DFT results

| crystal | space group | system | functional | remark | result | measured |
|---|---|---|---|---|---|---|
| Cr4Al | C2/m | - | r²SCAN | - | length of lattice vector a 9.072 angstrom; b-axis length 2.871 angstrom; cell length c 6.415 angstrom; density 6.604 g/cm^3; average nearest-neighbour interatomic distance 2.449 angstrom; mean nearest-neighbour (NN) distance of aluminum for a coordination number of 14 2.668 angstrom | - |
| Mg2Hg2ZnS5 | R3m | - | PET-MAD-S 1.6 (machine-learned potential) | - | mean atomic volume 23.4 A^3/atom | - |
| Cs2ThBr2Cl3I | Fmm2 | - | optB88-vdW | doubtful: it includes the strain energy of another functional's geometry | enthalpy of mixing ΔH_mix from the I4mm end members Cs2ThBr5I and Cs2ThCl5I 2.147 meV/atom | - |
| In2Ga2As3Sb | P3m1 | - | SevenNet-0 (machine-learned potential) | - | lowest zone-center optical phonon frequency (negative if imaginary) 28.26 cm^-1 | - |
| Ag2H6N2IBr | Pm | - | MACE-MPA-0 (machine-learned potential) | - | ΔH_f -0.49 eV per atom | - |
| Sc2CuGa3 | P3m1 | - | PET-OMat-S (machine-learned potential) | - | G_Hill 61.26 GPa; Young's modulus (Voigt–Reuss–Hill average) 148.3 GPa; elastic tensor component C11 174.5 GPa; elastic tensor component C12 61.52 GPa; elastic tensor component C13 42.24 GPa; elastic tensor component C33 137.3 GPa | - |
| ordered CdSn0.5Si0.5N2 | I-4 | same cell size and shape as Zn2SnSiN4 | mBEEF | - | calculated band gap E_g 1.35 eV | - |
| bismuthinite (Bi2S3) | Pnma | +1.5% biaxial strain in the (100) plane | sX-LDA | - | calculated E_g (direct) 1.718 eV | Bi2S3 (Pnma): smallest direct gap = 1.7 eV (electrodeposited film) |
| NiSi | Immm | - | HSE06 | doubtful: it relaxed to a cell whose proportions differ from the given one's by over 8% | mean atomic volume 12.0 A^3/atom | NiSi (Pnma): volume = 12.10 Å³/atom (diffraction) |
| ordered Ga0.75Al0.25P0.25As0.75 | R3m | - | DD-r²SCANH | - | calculated E_g (direct) 1.928 eV | - |
| BaCu4Sb2 | Cmmm | - | MS-PBEl | - | ΔH_f -0.26 eV per atom | - |
| CdSnPAs | I212121 | - | r²SCAN | - | lowest zone-center optical phonon frequency (negative if imaginary) 51.10 cm^-1 | - |